Calculated properties

Y2O3 (No. 167) was studied in DFT (r2SCAN), where its volume equals 14.6 Å³ per atom. Experiment gives Y2O3 (Ia-3) a volume of 14.87 Å³/atom (diffraction).
Within rev-vdW-DF2, LiNO3 (R-3c) is found to have a calculated band gap of 3.06 eV.
RbLaO2 (No. 166) was studied in DFT (r2SCAN), where its magnetic moment equals 0.00 μB per atom.
Within DFT (r2SCAN), AcInSi (No. 74) is found to have a formation energy of -0.62 eV per atom.
the (1 0 0) Fe2PdSb2Te4 surface (No. 14) was studied in r2SCAN+rVV10, where its surface energy equals 0.48 J/m².
Ag3AsS3 (No. 161) was studied in r2SCAN+rVV10, where its magnetic moment equals 0.00 μB per atom.
Within DFT (r2SCAN), Nb3B3C (No. 63) is found to have a density of 7.32 g/cm³, a cohesive energy of 7.28 eV/atom and a states at Fermi level of 0.22 per eV per atom.
Within DFT (r2SCAN), Ti5(CN2)HeN5 (No. 123) (nonmagnetic calculation) is found to have a calculated band gap of 0.00 eV.
Zn (No. 164) (face: (0 0 1)) was studied in DFT (r2SCAN), where its mean surface energy of the equilibrium shape equals 0.46 J/m², its flatness of the equilibrium shape equals 1.72, its elongation of the equilibrium shape equals 1, its formation energy of a 5 nm particle equals 0.078 eV per atom and its share of the equilibrium shape on {0001} equals 47 %. Experimentally, Zn (phase not stated) has a mean surface energy of 0.868 J/m² (at melting point, in argon, zero creep).
Within DFT (r2SCAN), ReSi (P213) is found to have a formation energy of -0.28 eV per atom. When it is measured, the formation enthalpy is -52.718 kJ/mol.
the (0 0 1) RbBaAl3Si surface (No. 129) was studied in DFT (r2SCAN), where its work function equals 1.51 eV.
Within DFT (PBE), polydymite (Ni3S4) is found to have a calculated band gap of 0.00 eV.
InP: InP with 1 Mg, 1 P and 1 Zn added, and 2 In removed, in charge state −1, structure e15525 was studied in our DFT code (PBEsol), where its energy from the start equals -0.09 eV.
Within DFT (r2SCAN), Hf2ON2 (No. 45) is found to have a volume of 12.7 Å³ per atom.
hexagonal 4H-SiC grown at T = 2200 °C (anion share 0.9) and doped to 10^20.5 cm⁻³ with aluminum and to 10^19.8 cm⁻³ with germanium was studied in HSE06 defect energies in mass action, where its log10 of the holes per cm³ equals 19.75, its log10 of the solubility per cm³ equals 20.29 and its supersaturation equals 0.219 eV.
L12 ZrIr3 was studied in DFT (r2SCAN), where its volume equals 15.5 Å³ per atom. Experimentally, it has a volume of 15.29 Å³/atom (diffraction).
anti-K2NiF4-type Ca4As2O was studied in DFT (r2SCAN), where its volume equals 22.6 Å³ per atom.
Within VASP (PBE), fluorine on the Si(111) surface strained by +1.2% is found to have a grafting energy of -0.849 eV per site.
Bi2CdO6 (No. 162) was studied in DFT (r2SCAN), where its density equals 8.19 g/cm³, its energy above competing phases equals 67 meV/atom and its cohesive energy equals 3.48 eV/atom.
TaNb4Te3S (No. 8) was studied in r2SCAN+rVV10, where its formation energy equals -0.53 eV per atom.
Within r2SCAN+rVV10, Ba5Pt3Sb (No. 156) is found to have a formation energy of -0.82 eV per atom.
BaTaAsO5 (No. 62) was studied in DFT (r2SCAN), where its density equals 6.26 g/cm³ and its cohesive energy equals 6.04 eV/atom.
ZnTe, doped with 10^20.65 cm⁻³ Li and 10^20.6 cm⁻³ Al, grown at 1000 °C with anion share 1 and 10^−1 bar of hydrogen, annealed at 500 °C was studied in HSE (33% exact exchange) defect energies in mass action, where its log10 of the holes per cm³ equals 19.10.
Within DFT (PBE), the (1 0 0) MoPt surface (No. 51) is found to have a work function of 5.05 eV.
Within our DFT code (r2SCAN), aluminum-doped silicon with a dopant concentration of 10^19.9 cm⁻³, grown at 960 °C under a hydrogen partial pressure of 10^−3.5 bar and subsequently annealed at 400 °C is found to have a log10 of the holes per cm³ of 19.90, a log10 of the solubility per cm³ of 19.46 and a supersaturation of 0.168 eV.
ZrN on 1.8 nm HfO2 and 0.7 nm SiO2, cap plane with 1 Zr, oxygen plane with 3 vacant, contact plane with 4 vacant, second plane with 1 C was studied in our DFT code (PBE), where its threshold voltage equals 0.0604 V, its log10 of the gate leakage equals -2.85 A/cm², its effective work function equals 4.26 eV and its work of separation equals 8.36 J/m².
ScCu4Al8 (I4/mmm) was studied in DFT (r2SCAN), where its formation energy equals -0.30 eV per atom.
Within hybrid DFT (HSE06), ordered Sn0.5Ge0.5O2 (No. 14) is found to have a calculated band gap of 3.13 eV.
YIr3B2 (No. 191) was studied in DFT (r2SCAN), where its magnetic moment equals 0.00 μB per atom.
TlBiCl6 (R3) was studied in hybrid DFT (HSE06), where its calculated least direct gap equals 3.16 eV.
The (0001) surface of Mg3Nb6O9F2 (P-3m1) was studied in DFT (r2SCAN), where its surface energy equals 1.01 J/m².
the Ca center in a 700 nm layer of Ga14In22N36 doped at 2.5·10¹⁷ cm⁻³ was studied in VASP (PBE+U), where its level above the valence edge equals 0.4379 eV, its log10 of the SRH lifetime equals -9.17 s, its open-circuit voltage equals 0.905 V, its solar efficiency equals 6.29 % and its log10 of the dark current equals -15.4 A/cm².